Compound	Space group	System	Method	Remark	Result	experimental value
C20H14MnO10	P-1	-	r2SCAN + SOC	-	magnetocrystalline anisotropy coefficient 0.0018 MJ/m³; magnetic anisotropy ΔE 0.0048 meV per magnetic atom	-
monoclinic V-Pd-Cu compound VPd<sub>8</sub>Cu<sub>2</sub>	C2/m	-	r2SCAN + SOC	-	m<sub>orb</sub>(V) for M ∥ [0.60 0 1] 0.013 Bohr magnetons; V orbital moment for magnetization along the b axis 0.027 Bohr magnetons	-
NiSi<sub>2</sub> on an InAlAs<sub>2</sub>(001) substrate	-	-	r2SCAN with HSE06 band edges	this method failed a lab check: a barrier's change between two contacts on one III–V crystal; this method failed a lab check: a barrier's change between two nitrides or other such compounds on Si or Ge	Schottky barrier Φ<sub>n</sub> 0.67 eV; Schottky barrier Φ<sub>p</sub> 0.69 eV	-
CuS(0001)/Y<sub>3</sub>TaO<sub>7</sub>(110) interface	-	-	r2SCAN+rVV10 with HSE06 band edges	this method failed a lab check: a barrier's change between two metals on one substrate	Schottky barrier Φ<sub>n</sub> 2.08 eV; Schottky barrier Φ<sub>p</sub> 2.99 eV	-
hexagonal Ba-Sr-Ag-In compound Ba<sub>3</sub>Sr<sub>3</sub>Ag<sub>2</sub>In	P-62m	-	DFT-r2SCAN	-	modulus of the indium nuclear quadrupole coupling e²Qq/h 155 MHz; In NQR frequency ν<sub>NQR</sub> (highest line) 25.9 MHz	-
CuZrTiSe4	Imma	-	r2SCAN + SOC	-	magnetocrystalline anisotropy coefficient 0.022 MJ/m³; magnetic anisotropy ΔE 0.021 meV per magnetic atom	-
tetragonal Zn<sub>2</sub>Co<sub>6</sub>CN	P4/mmm	-	r2SCAN + SOC	-	magnetocrystalline anisotropy coefficient 0.067 MJ/m³; magnetic anisotropy ΔE 0.0071 meV per magnetic atom	-
Zr5Ga3	P63/mcm	-	DFT-r2SCAN	-	Curie transition temperature 50 K; MFA critical temperature T<sub>c</sub> 123 K; asymptotic Curie temperature 123 K	-
orthorhombic TiFeSi (titanium iron silicide)	Amm2	-	r2SCAN + SOC	-	magnetocrystalline anisotropy coefficient 0.032 MJ/m³; magnetic anisotropy ΔE 0.0078 meV per magnetic atom	-
tetragonal hafnium silicate (HfSiO<sub>4</sub>)	I4<sub>1</sub>/amd	pair made of substitutional La on the Hf site and substitutional Al on the Si site	DFT-HSE06	Al_Si–La_Hf can rearrange into a lower defect	pairing energy (Al<sub>Si</sub>[0] + La<sub>Hf</sub>[0] → (Al<sub>Si</sub>-La<sub>Hf</sub>)[0], positive means attraction) 0.22 eV	-
tetragonal CuAuGa<sub>2</sub>Se<sub>4</sub> (copper gold gallium selenide)	I-42m	197Au Mössbauer spectrum	DFT-r2SCAN	-	quadrupolar splitting for Au -0.49 mm/s; zz component of the Au electric-field-gradient tensor in its principal axis system -4.60 ×10²¹ V/m²; asymmetry parameter η of the Au EFG tensor 0.00	-
orthorhombic Cr-Ni compound CrNi<sub>5</sub>	Cmmm	-	r2SCAN + SOC	-	magnetocrystalline anisotropy coefficient 0.20 MJ/m³; magnetic anisotropy ΔE 0.013 meV per magnetic atom; anisotropy field B<sub>a</sub> 0.54 T; magnetic hardness parameter √(K/(μ₀M_s²)) 0.54; upper bound on (BH)_max 168 kJ/m³	-
ZrTiCo11	Imm2	-	r2SCAN + SOC	-	zirconium orbital moment m<sub>orb</sub> for S ∥ c -0.028 Bohr magnetons; titanium orbital moment m<sub>orb</sub> for S ∥ c -0.022 Bohr magnetons; m<sub>L</sub>(Zr) with spins along the a direction -0.024 Bohr magnetons; m<sub>L</sub>(Ti) with spins along the a direction -0.023 Bohr magnetons	-
double perovskite ScCa<sub>2</sub>SbO<sub>6</sub>	-	vacant Sc site, under the most favorable growth conditions for the defect	r2SCAN with HSE06 band edges	further charges may be stable	formation energy at the VBM for charge state +3 2.42 eV	-
triclinic SnCdGeAsP	P1	-	DFT-r2SCAN	-	root-mean-square displacement of phosphorus atoms along a at 298 K 0.097 Å; root-mean-square displacement of phosphorus atoms along b at 298 K 0.104 Å; 298 K rms displacement ⟨u_c²⟩^(1/2) of phosphorus atoms 0.105 Å	-
monoclinic Fe-Pd-Pt compound Fe<sub>2</sub>Pd<sub>4</sub>Pt<sub>3</sub>	C2/m	-	DFT-r2SCAN	-	asymmetry parameter η of the Fe EFG tensor 0.58	-
rhombohedral Rb<sub>4</sub>CaCe<sub>3</sub>S<sub>8</sub> (rubidium calcium cerium sulfide)	R-3m	-	r2SCAN+rVV10	-	average atomic basin volume of rubidium from Bader analysis 28.0 Å3; average atomic basin volume of calcium from Bader analysis 13.8 Å3; average atomic basin volume of cerium from Bader analysis 19.8 Å3; average atomic basin volume of sulfur from Bader analysis 34.3 Å3	-
triclinic Lu<sub>4</sub>Zr<sub>3</sub>O<sub>12</sub> (lutetium zirconium oxide)	P1	substitutional Nb on the Zr site, site at 0.39 0.69 0.86, multiplicity 1, Wyckoff letter a	r2SCAN with HSE06 band edges	-	(+1/0) CTL above the VBM 4.17 eV; (+1/0) CTL below the CBM 1.78 eV; (0/-1) CTL above the VBM 5.00 eV; (0/-1) CTL below the CBM 0.96 eV; (-1/-2) CTL above the VBM 5.30 eV; (-1/-2) CTL below the CBM 0.66 eV	-
tetragonal Zr-Ga compound Zr<sub>5</sub>Ga	P4/mmm	-	DFT-r2SCAN	-	number of electrons outside the atoms per formula unit 0.05	-
orthorhombic Fe-Pt compound Fe<sub>5</sub>Pt	Cmmm	-	r2SCAN + SOC	-	magnetocrystalline anisotropy coefficient 0.98 MJ/m³; magnetic anisotropy ΔE 0.092 meV per magnetic atom; anisotropy field B<sub>a</sub> 1.1 T; magnetic hardness parameter √(K/(μ₀M_s²)) 0.49; upper bound on (BH)_max 1025 kJ/m³	-
hexagonal AgLa<sub>3</sub>GeS<sub>7</sub>	P6<sub>3</sub>	n-type carriers	r2SCAN + SOC	-	maximum power factor divided by relaxation time at 600 K 18 ×10¹⁰ W/(m K² s); maximum power factor divided by relaxation time at 900 K 23 ×10¹⁰ W/(m K² s)	-
orthorhombic Fe-Ru compound FeRu<sub>5</sub>	Amm2	-	r2SCAN + SOC	-	m<sub>orb</sub>(Fe) for M ∥ [0 1 0.55] 0.063 Bohr magnetons; m<sub>L</sub>(Fe) with spins along the a direction 0.070 Bohr magnetons	-
tetragonal Sr-Ca-La-Co compound SrCa<sub>2</sub>LaCo	P4/mmm	-	r2SCAN + SOC	-	strontium orbital moment m<sub>orb</sub> for S ∥ c 0.005 Bohr magnetons; lanthanum orbital moment m<sub>orb</sub> for S ∥ c 0.009 Bohr magnetons; m<sub>L</sub>(Sr) with spins along the a direction -0.001 Bohr magnetons; m<sub>L</sub>(La) with spins along the a direction -0.024 Bohr magnetons	-
Heusler GaMnRu<sub>2</sub>	-	-	r2SCAN + SOC	-	m<sub>orb</sub>(Ru) for M ∥ [1 1 −1] 0.019 Bohr magnetons; m<sub>orb</sub>(Mn) for M ∥ [1 1 −1] 0.027 Bohr magnetons	-
BaNiO₂	Cmcm	La incorporated on the Ba sublattice (LaBa), in the growth regime where the defect forms most readily	r2SCAN with HSE06 band edges	further charges may be stable	formation energy at the VBM for charge state +1 -0.32 eV	-
tetragonal BaAl<sub>2</sub>Te<sub>4</sub> (barium aluminum telluride)	P4/nbm	Al on the Te site	r2SCAN+rVV10 with HSE06 band edges	further charges may be stable	(+3/+1) CTL above the VBM 0.53 eV; (+3/+1) CTL below the CBM 1.72 eV	-
tetragonal Ca<sub>2</sub>RuSnN (calcium ruthenium tin nitride)	P4/mmm	-	DFT-r2SCAN	-	universal anisotropy index A^U 3.8	-
trigonal RhAgAsO<sub>6</sub>	P-31c	-	DFT-HSE06	-	largest absolute integrated magnetization in any Rh atomic sphere 0.95 Bohr magnetons; largest absolute integrated magnetization in any Ag atomic sphere 0.54 Bohr magnetons; largest absolute integrated magnetization in any O atomic sphere 0.24 Bohr magnetons	-
tetragonal Sr-In compound Sr<sub>9</sub>In<sub>4</sub>	I4/m	-	DFT-r2SCAN	-	product of resistivity and electron mean free path along the least favourable axis 111 ×10⁻¹⁶ Ω m²	-
orthorhombic perovskite lanthanum scandate	-	with r2SCAN cell and atomic positions	G0W0@PBE	-	computed band gap E<sub>g</sub> 6.28 eV	band gap 6.0 eV (onset of optical conductivity)
A15 SnZr<sub>3</sub>	-	neutral vacant Sn site, Sn-rich conditions	DFT-r2SCAN	ends as Zr on Sn's site beside a vacancy of Zr	ΔM<sub>tot</sub> -4.6 Bohr magnetons	-
amorphous Si94La6 oxynitride with 48% N	-	-	r2SCAN+U with HSE06's shift	a learned potential made the glass	computed optical band gap (Tauc) 4.990 eV; n (λ = 633 nm) 1.796	-